Calculated properties

MACE-MPA-0 (machine-learned potential) predicts that europium diselenide (#71) has an average volume per atom of 28.1 Å^3/atom.
DFT (PBEsol) gives LuCr2Ga2 (#139) an E_f of -0.14 eV/atom.
Measurements on unstrained CaMgC2O6 (R-3) find a volume of 10.72 Å³/atom (diffraction). rev-vdW-DF2 gives dolomite (CaMgC2O6) ([11-20] axis strained uniaxially by -0.8%) an average volume per atom of 10.9 Å^3/atom.
HSE06 hybrid DFT predicts that Rb2PbBr4 (C2/m) (on the lattice of Rb2PbI4) has a calculated minimum direct band gap of 3.605 eV.
HSE06 hybrid DFT predicts that Na2Ba2UO2S4 (#2) has a calculated VBM–CBM gap of 2.70 eV.
DFT-LDA predicts that Pb4SnSTe4 (#139) ([001] axis strained uniaxially by -2.4%) has an average volume per atom of 30.6 Å^3/atom.
r2SCAN+D3(BJ) gives GaAl3P2Sb2 (Amm2) (-3% uniaxial strain along [001], other dimensions held) an electron band mass of 0.23 m_0.
HSE06+BSE predicts that Fr2NiH4 (#139) (under an applied pressure of 1.5 GPa) has a binding energy of the lowest Q = 0 exciton of 1.672 eV, a lowest dipole-allowed exciton energy of 1.900 eV and a photon energy at which the absorption coefficient reaches 10 μm⁻¹ of 1.889 eV.
r2SCAN meta-GGA gives Ti4CoCu3 (I4mm) (+1.6% biaxial strain in the (001) plane, other dimensions held) a ⟨dNN⟩ of 2.550 Å, a minimum first-shell coordination distance d_min of Co of 2.521 Å and a maximum first-shell Co–neighbour separation r_max of 3.103 Å.
Measurements on GdAgS2 (P21) find a volume of 22.65 Å³/atom (diffraction). MACE-MPA-0 (machine-learned potential) gives GdAgS2 (R-3m) an average volume per atom of 22.0 Å^3/atom.
PET-MAD-S 1.6+D3(BJ) (machine-learned potential) predicts that InGa4P4Sb (#44) has a bulk modulus B0 of 71 GPa.
HSE06 hybrid DFT predicts that CuPdAu2In (P3m1) has an average volume per atom of 18.3 Å^3/atom.
r2SCAN meta-GGA gives PtNi2Ga (#119) (under an applied pressure of 10 GPa) a unit cell dimension a of 3.700 Å, a lattice constant c of 6.992 Å, a ρ of 13.26 g/cc, a ⟨dNN⟩ of 2.545 Å, a minimum first-shell coordination distance d_min of Ga of 2.545 Å and a maximum first-shell Ga–neighbour separation r_max of 2.616 Å.
SevenNet-l3i5 (machine-learned potential) gives MgAg2SnS4 (P-42m) a bulk modulus B0 of 51 GPa.
DFT (PBEsol) predicts that Zr3TiO (#221) has an E_f of -1.16 eV/atom.
r2SCAN meta-GGA predicts that SiO2 (Ama2) (at 12 GPa) has a directionally averaged hole effective mass (harmonic mean) of 3.317 m_0.